With DFT-r2SCAN, we obtain for the (11-20) surface of MgHgZn2O4 (P3m1) (8.4 Å film) an electron affinity of 4.86 eV. Calculations on the (11-20) surface of Ca3S2Se (P-6m2) (6.0 Å film) with HSE06@PBE yield a calculated smallest direct gap of 2.766 eV. Calculations on α-PbF2 (Pnma) with DFT-PBE yield a lattice constant a of 6.570 Å, a lattice constant b of 3.943 Å, a lattice constant c of 7.817 Å, a density of 8.042 g/cm³, a mean distance to the nearest neighbour of 2.440 Å and a shortest distance between two atoms of 2.415 Å. Experimentally, it has a = 6.447, b = 3.902, c = 7.651 Å (cotunnite (alpha), powder, 300 K, Pnma setting, x-ray diffraction, on the paper's own axes) and a density of 8.445 g/cm³ (orthorhombic). With DFT-r2SCAN, we obtain for the (001) face of bcc Fe (thickness t = 5.7 Å) a work function of 3.76 eV. When it is measured, the work function is 4.68 eV (bcc, single crystal, (001) face). Calculations on gallium telluride (Ga7Te10) (R32) with DFT-PBE yield an energy of formation of -0.34 eV per atom. Experimentally, Ga7Te10 (R32) has a formation enthalpy of -958 kJ/mol (relying on a tabulated enthalpy of Ga₂Te₃, at 298 K, by the electromotive force method). With DFT-r2SCAN, we obtain for the (001) face of fcc La (Fm-3m) (thickness t = 5.1 Å) a work function of 2.63 eV. Experiment gives La (P63/mmc) a work function of 3.5 eV (photoelectric measurement). With PET-MAD-S 1.6 (machine-learned potential), we obtain for tungsten molybdenum silicide (W2MoSi6) (C222) a volume of 13.3 Å³ per atom. Calculations on a neutral missing W atom (site 2 of 2) in ordered W0.75Mo0.25Si2 (Cmmm) (36-atom cell, μ_i = μ_i(pure element)) with PET-MAD-S 1.6 (machine-learned potential) yield a defect formation energy of 3.57 eV. Calculations on a neutral Hg-on-Cd antisite in CdHgI4 (P-4m2) (24-atom cell, from the pure elements) with PET-MAD-S 1.6+D3(BJ) (machine-learned potential) yield a defect formation energy of 1.02 eV. With PET-OMat-S (machine-learned potential), we obtain for a neutral N antisite on the Ga site in gallium aluminum nitride (GaAl2N3) (Cmc21) (24-atom cell, μ_i = μ_i(pure element)) a defect formation energy of 7.03 eV. With DFT-PBE, we obtain for a two-dimensional structure of Pb2Sn2SO3 a mean distance to the nearest neighbour of 2.223 Å, a height between the outermost atoms of 2.724 Å, a lattice constant a of 5.772 Å, a lattice constant b of 6.346 Å, a mean distance from O to its 4 nearest neighbours of 2.370 Å and a mean distance from S to its 4 nearest neighbours of 2.720 Å. With PET-OMat-S (machine-learned potential), we obtain for GaAl2N2As (I-4m2) a lowest optical phonon at the zone centre (negative if imaginary) of 127.2 cm⁻¹.